Simulation summary

r2SCAN gives Ir3Se2Te4 (C2/m) (-1.5% axial strain in the [100] direction) a cell parameter a of 19.28 Å, a lattice parameter b of 3.952 Å, a c lattice constant of 5.321 Å, a density of 10.21 g cm⁻³, a mean nearest-neighbour distance of 2.568 Å and a minimum distance from Te to its nearest neighbors of 2.576 Å.

HSE06 gives Sc2Bi2BaO7 (R32) a cell parameter a of 5.851 Å, a c lattice constant of 24.92 Å, a density of 5.105 g cm⁻³ and a mean nearest-neighbour distance of 2.053 Å.

r²SCAN+D3(BJ) gives ZrPt3TeSe7 (P3m1) (under 1.5 GPa pressure) a cell parameter a of 3.770 Å, a c lattice constant of 21.25 Å, a density of 8.616 g cm⁻³, a mean nearest-neighbour distance of 2.572 Å, a minimum distance from Se to its nearest neighbors of 2.513 Å and a d_max from Se to its first coordination shell of 2.688 Å.

HSE06+D3 predicts that C4H5IN2O (P-1) ((010)-plane biaxial strain: -1.5%) has a cell parameter a of 6.167 Å, a lattice parameter b of 7.375 Å, a c lattice constant of 7.633 Å, a density of 2.376 g cm⁻³, a mean nearest-neighbour distance of 1.239 Å and a minimum distance from O to its nearest neighbors of 1.341 Å. As measured, C4H5IN2O (P-1) has a = 6.526, b = 7.349, c = 7.64 Å (single crystal, 293 K, single-crystal diffraction, on the paper's own axes).

r2SCAN predicts that ordered Si0.5Sn0.5 (P3m1) has a cell parameter a of 4.248 Å, a c lattice constant of 34.78 Å, a density of 4.484 g cm⁻³, a mean nearest-neighbour distance of 2.601 Å, a minimum distance from Si to its nearest neighbors of 2.599 Å and a d_max from Si to its first coordination shell of 2.619 Å.

PBEsol gives B2 cobalt monosilicide (magnetic ordering: ferromagnetic) a cell parameter a of 2.762 Å, a density of 6.855 g cm⁻³ and a mean nearest-neighbour distance of 2.392 Å. In the lab, CoSi (FeSi type, P213) shows a density of 6.571 g/cm³ (X-ray).

r2SCAN gives CrMoN2 (P-3m1) a cell parameter a of 2.791 Å, a c lattice constant of 5.381 Å, a density of 8.048 g cm⁻³ and a mean nearest-neighbour distance of 2.069 Å.

r2SCAN gives InNiMg5 (P4/mmm) a cell parameter a of 4.473 Å, a c lattice constant of 7.091 Å, a density of 3.454 g cm⁻³, a mean nearest-neighbour distance of 2.774 Å, a minimum distance from In to its nearest neighbors of 3.085 Å and a d_max from In to its first coordination shell of 3.163 Å.

r2SCAN predicts that BWO (Aea2) has a cell parameter a of 5.492 Å, a lattice parameter b of 16.61 Å, a c lattice constant of 5.509 Å, a density of 9.222 g cm⁻³ and a mean nearest-neighbour distance of 1.991 Å. When Bi2WO6 (Aea2) is measured, a = 5.461 Å (nanostructure, powder XRD, on the paper's own axes). When Bi2WO6 (Pca21) is measured, the density is 9.5 g/cm³.

r2SCAN gives sodium lanthanum titanate (P4/mmm) a cell parameter a of 3.866 Å, a c lattice constant of 7.827 Å, a density of 5.019 g cm⁻³ and a mean nearest-neighbour distance of 2.084 Å.

PBEsol predicts that CoCr3 (Pm-3n) has a cell parameter a of 4.436 Å, a density of 8.177 g cm⁻³ and a mean nearest-neighbour distance of 2.283 Å.

r²SCAN+D3(BJ) gives cinnabar-type mercuric selenide (P3221) (under 0.5 GPa pressure) a cell parameter a of 4.284 Å, a c lattice constant of 9.782 Å, a density of 8.956 g cm⁻³, a mean nearest-neighbour distance of 2.531 Å, a minimum distance from Hg to its nearest neighbors of 2.531 Å and a d_max from Hg to its first coordination shell of 2.531 Å. Experiment gives HgSe (tiemannite, F-43m) at ambient pressure a density of 8.239 g/cm³ (X-ray).

PBEsol gives FeRu4In5 (P4/mmm) (at 5 GPa) a cell parameter a of 3.167 Å, a c lattice constant of 15.57 Å, a density of 10.99 g cm⁻³, a mean nearest-neighbour distance of 2.720 Å, a minimum distance from In to its nearest neighbors of 2.701 Å and a d_max from In to its first coordination shell of 3.167 Å.

r2SCAN predicts that wolframite indium orthoniobate (+1.5% axial strain in the [010] direction) has a cell parameter a of 4.827 Å, a lattice parameter b of 5.891 Å, a c lattice constant of 5.146 Å, a density of 6.167 g cm⁻³, a mean nearest-neighbour distance of 1.957 Å and a minimum distance from Nb to its nearest neighbors of 1.887 Å. Experiment gives InNbO4 (P2/c) a = 4.836, b = 5.771, c = 5.144 Å (powder X-ray diffraction, on the paper's own axes).

PBEsol gives BiFeCu (P4/nmm) a cell parameter a of 3.926 Å, a c lattice constant of 6.536 Å, a density of 10.82 g cm⁻³, a mean nearest-neighbour distance of 2.620 Å, a minimum distance from Cu to its nearest neighbors of 2.524 Å and a d_max from Cu to its first coordination shell of 2.913 Å.

PBEsol predicts that SnAlMn (P4/nmm) (parallel spin configuration) has a cell parameter a of 4.059 Å, a c lattice constant of 6.135 Å, a density of 6.592 g cm⁻³ and a mean nearest-neighbour distance of 2.619 Å.